1. 1T-TiSe$_2$, -1% biaxial strain in the (0001) plane: LDA lowest optical phonon frequency at Γ (imaginary shown as negative) 143.1 cm^-1
2. NbPtSi$_2$ [P2$_1$/m, #11], at 6 GPa: LDA density of states N(E) averaged over approximately E$_F$ ± 0.2 eV 0.410 states/eV per atom
3. CuO [P42/mmc], -1% uniaxial strain along [110]: PBE density of states N(E) averaged over approximately E$_F$ ± 0.2 eV 0.564 states/eV per atom, avg. Fermi velocity v$_F$ 2.910 10⁵ m/s, energy relative to the unstrained structure 0.101 meV/atom, uniaxial stress (tension positive) -0.291 GPa
4. BiFe2AlO6 [R3]: HSE06 theoretical direct band gap 2.665 eV, largest local spin magnetic moment μ$_{spin}$ 4.136 Bohr magnetons
5. Fe2AlB2 [Cmmm]: revPBE density of states N(E) averaged over approximately E$_F$ ± 0.2 eV 0.375 states/eV per atom, spin polarization P close to the Fermi level -2.62 %, largest local spin magnetic moment μ$_{spin}$ 1.331 Bohr magnetons; vs lab value: ordered moment = 1.3 μB (for Fe, at 8 K, by neutron diffraction, on a powder)
6. In$_3$Al$_2$P$_4$Sb [P1, #1], on the lattice of In3Al2As4Sb: PET-OMAD-S (machine-learned potential) lowest optical phonon frequency at Γ (imaginary shown as negative) 57.79 cm^-1
7. Co$_6$AsP [C2, #5], -0.5% biaxial strain in the (010) plane: PET-OMat-S (machine-learned potential) atomic volume 11 Å³/atom
8. BaSrPb$_2$O$_6$ [Fm$\bar{3}$m, #225]: WC (remark: doubtful) polycrystalline longitudinal sound velocity 5.024 km s⁻¹, polycrystalline shear wave velocity 2.834 km s⁻¹, Debye characteristic temperature from elastic data 372.9 K
9. Ba$_3$Hf$_2$SnO$_9$ [P$\bar{3}$m1, #164]: r²SCAN (remark: doubtful: it includes the strain energy of another functional's geometry) ΔE$_f$ -3.3 eV per atom
10. Ta$_4$NbC$_5$ [R$\bar{3}$m, #166]: optB88-vdW density of states N(E) averaged over approximately E$_F$ ± 0.2 eV 0.343 states/eV per atom
11. In$_3$Ga$_5$N$_8$ [Pm, #6], +0.5% biaxial strain in the (001) plane: PBEsol energy relative to the unstrained structure 0.559 meV/atom, average in-plane stress (tensile positive) 1.525 GPa
12. Nb$_5$C$_6$ [P6$_3$/mcm, #193]: rev-vdW-DF2 density of states N(E) averaged over approximately E$_F$ ± 0.4 eV 0.321 states/eV per atom